Computed values

When Ag2VPO6 [C2/m] is calculated with RS-DDH, the computed minimum direct band gap is 3.853 eV. We ran optB86b-vdW on MgSc₃O [Cmmm] (remark: doubtful: it includes the strain energy of another functional's geometry) and found that its total energy with respect to the Pm3̄m structure is 18.58 meV/atom. As measured, unstrained CdO (Fm-3m) has a volume of 12.95 Å³/atom (diffraction). We ran DFT (r2SCAN) on rock salt CdO (-1% equibiaxial strain in (001)) and found that its average volume per atom is 13.1 Å³ per atom. When C20H20S2 [P-1] is calculated with rVV10 (remark: doubtful), the electron effective mass is 2.48 m_0. When LaSi₃ [Pm3̄m] is calculated with DFT (LDA), the average volume per atom is 18.8 Å³ per atom. When WCo₄Pt [F4̄3m] is calculated with DFT-PBEsol, the net magnetic moment μ is 0.43 μ_B/atom. We ran MACE-MPA-0 (machine-learned potential) on TaNbNiAl₅ [Pmm2] and found that its G_VRH is 85.73 GPa, its modulus of elasticity (Hill average) is 217.5 GPa, its polycrystalline Poisson's ratio ν (Hill average) is 0.268, its longitudinal acoustic velocity (polycrystalline average) is 6.526 km s⁻¹, its polycrystalline transverse sound velocity is 3.673 km s⁻¹ and its elastic-constant Debye temperature TD is 490.4 K. When CuInO₂ [C2] is calculated with DFT (r2SCAN) (remark: doubtful: it includes the strain energy of another functional's geometry), the enthalpy of formation is -1.09 eV atom⁻¹. We ran SevenNet-l3i5 (machine-learned potential) on CdZn₂Se₂Te [P3m1] and found that its frequency of the lowest Γ-point optical mode (negative values denote imaginary frequencies) is 23.37 1/cm. When Si₃C₂Ge [C222] is calculated with PET-OMAD-S (machine-learned potential), the elastic-constant Debye temperature TD is 712.4 K. When Nb3TiGe2Sn2 [P3m1] is calculated with PET-OMAD-S (machine-learned potential), the average volume per atom is 19.2 Å³ per atom. We ran TM on In2Sb2S3Te3 [P2/m] (+2.4% shear strain between [100] and [010]) and found that its DOS near EF (about ±0.2 eV) is 0.223 states/eV per atom. When Zr₆CN₄O [C2] (-1.5% equibiaxial strain in (001)) is calculated with DFT (r2SCAN), the a-axis lattice constant is 5.557 Å, the unit cell dimension b is 9.645 Å, the unit cell dimension c is 5.699 Å, the volumetric mass density is 7.255 g cm⁻³, the ⟨dNN⟩ is 2.242 Å and the shortest bond length from C to its first coordination sphere is 2.222 Å. When a 2D form of AlSe (isotropic in-plane strain of +1%) is calculated with MACE-MPA-0 (machine-learned potential), the strain energy is 1.503 meV/atom and the average in-plane stress σ2D (+ tensile, − compressive) is 0.766 N/m. When Ga₃Sc₄BN₈ [P3m1] is calculated with PET-OMat-S (machine-learned potential), the average volume per atom is 12.6 Å³ per atom. We ran DFT (r2SCAN) on ScTaCoSi2 [C2/m] (on the lattice of ScZrCoSi2) and found that its ⟨dNN⟩ is 2.456 Å and its avg. NN distance at the Ta site (15 neighbors) is 3.100 Å.